rock salt ZrN in Fm-3m / DFT-PBE / volume per atom 12.1 A^3/atom [measured: volume = 11.99 Å³/atom (diffraction)]
ZrNiLi<sub>2</sub>S<sub>4</sub> in P2/m / rSCAN (remark: doubtful: it includes the strain energy of another functional's geometry) / formation enthalpy -1.30 eV atom⁻¹
Ru<sub>3</sub>Mn in P4/mmm, cell parameters taken from MnFe<sub>3</sub> / DFT-PBEsol / intraband plasma energy for polarisation parallel to the c axis 7.325 eV / ⟨ρλ⟩ (orientational average) 4.330 10⁻¹⁶ Ω m² / in-plane ρλ product 3.915 10⁻¹⁶ Ω m² / bulk resistivity × MFP, c direction 5.494 10⁻¹⁶ Ω m²
W<sub>4</sub>S<sub>5</sub>Se<sub>3</sub> in P1 / PBE+D3(BJ) / formation enthalpy -0.80 eV atom⁻¹
VTi<sub>2</sub>HfSi<sub>4</sub> in Pmm2 / TPSS (remark: doubtful: it includes the strain energy of another functional's geometry) / formation enthalpy -0.49 eV atom⁻¹
SnPdNiAu in P3m1, +2.4% biaxial (11-20) strain at constant perpendicular cell length / DFT-PBE / near-Fermi-level density of states (DOS, window half-width ≈ 0.2 eV) 0.543 states/eV per atom / avg. Fermi velocity v<sub>F</sub> 4.546 10⁵ m/s / E<sub>strain</sub> 14.79 meV atom⁻¹ / average in-plane stress (tensile positive) 4.640 GPa
AlIn<sub>2</sub>ScO<sub>6</sub> in P-6m2 / DFT (LDA) / isotropic shear modulus μ (Hill approximation) 75.71 GPa / Hill Young's modulus E<sub>H</sub> 200.6 GPa / elastic stiffness constant C<sub>11</sub> 291.8 GPa / elastic stiffness constant C<sub>12</sub> 170.4 GPa / elastic stiffness constant C<sub>13</sub> 124.9 GPa
PtAs<sub>2</sub> in Pa-3 / DFT-r2SCAN / isotropic shear modulus μ (Hill approximation) 99.01 GPa / Hill Young's modulus E<sub>H</sub> 243.8 GPa / elastic stiffness constant C<sub>11</sub> 330.4 GPa / elastic stiffness constant C<sub>12</sub> 61.56 GPa / elastic stiffness constant C<sub>44</sub> 80.55 GPa
TiBaO<sub>3</sub> in Amm2, under 9 GPa / rigid-ion Morse (force field) (remark: doubtful) / volume per atom 12.2 A^3/atom [measured: TiBaO3 (Amm2) at ambient pressure: volume = 12.87 Å³/atom (diffraction)]
YAl2N3 in Cm / DFT-PBEsol (remark: doubtful: it includes the strain energy of another functional's geometry) / formation enthalpy -1.35 eV atom⁻¹
Y3In2N5 in R-3m / PET-OMat-S (machine-learned potential) / elastic stiffness constant C<sub>44</sub> 86.12 GPa
Cu<sub>2</sub>Co in C2/m, cell parameters taken from PtCu<sub>2</sub> / DFT-PBE / net magnetic moment μ 0.57 μ_B/atom
Mg3Zn2CdO6 in P31m / DFT-PBEsol / density ρ 4.555 g/cm3 / mean NN distance 1.992 angstrom / lattice constant a 5.756 angstrom / c lattice constant 5.237 angstrom / ⟨d⟩ from the O site to its 4 NNs 2.016 angstrom
Mo<sub>2</sub>SiGe<sub>3</sub> in Pm / PET-OMat-S (machine-learned potential) / volume per atom 15.6 A^3/atom
FeScO3 in R32, on the lattice of FeGaO3 / DFT-PBEsol / isotropic shear modulus μ (Hill approximation) 82.90 GPa / Hill Young's modulus E<sub>H</sub> 223.8 GPa / highest spin moment of any atom 3.228 μ_B [measured: unstrained FeScO3 (R3c): ordered moment = 3.71 μB (for Fe, 5 K, neutron powder diffraction)]
NiCoIn in P63/mmc / revPBE / theoretical band-gap energy 0.00 eV
BiBaLiTeO<sub>6</sub> in F-43m / SevenNet-l3i5 (machine-learned potential) / formation enthalpy -1.59 eV atom⁻¹
InAl<sub>3</sub>AsBi<sub>3</sub> in Cm, -2.4% biaxial strain parallel to (001) / DFT-r2SCAN / theoretical band-gap energy 0.00 eV
CdHgI4 in C2/m / PBE+D3(BJ) (remark: doubtful) / ε<sub>s</sub> 13.5
NiPtCo<sub>2</sub> in Cmmm / DFT-PBEsol / lattice constant a 5.047 angstrom / unit-cell edge length b 7.230 angstrom / c lattice constant 2.581 angstrom / density ρ 13.11 g/cm3 / mean NN distance 2.523 angstrom / minimum first-shell coordination distance d<sub>min</sub> of Ni 2.523 angstrom
C14 Mn<sub>2</sub>Zr in P6<sub>3</sub>/mmc, +1.5% [11-20] uniaxial strain / DFT-PBEsol / lattice constant a 4.841 angstrom / c lattice constant 8.075 angstrom / density ρ 8.054 g/cm3 / mean NN distance 2.538 angstrom / minimum first-shell coordination distance d<sub>min</sub> of Mn 2.376 angstrom / maximum distance from Mn to its first-shell neighbors 2.506 angstrom [measured: unstrained Mn2Zr (C14, P63/mmc): a = 5.03 Å (X-ray diffraction)]
chalcopyrite SnMgAs<sub>2</sub> in I-42d / PET-OMat-S (machine-learned potential) / formation enthalpy -0.30 eV atom⁻¹
cubic Si<sub>3</sub>N<sub>4</sub> / RPBE+D3 / theoretical band-gap energy 3.45 eV [measured: band gap = 4.8 eV (c (cubic))]
Mo<sub>3</sub>WS<sub>3</sub>Te<sub>5</sub> in Pm / GLLB-SC / theoretical E<sub>g</sub>^dir 1.257 eV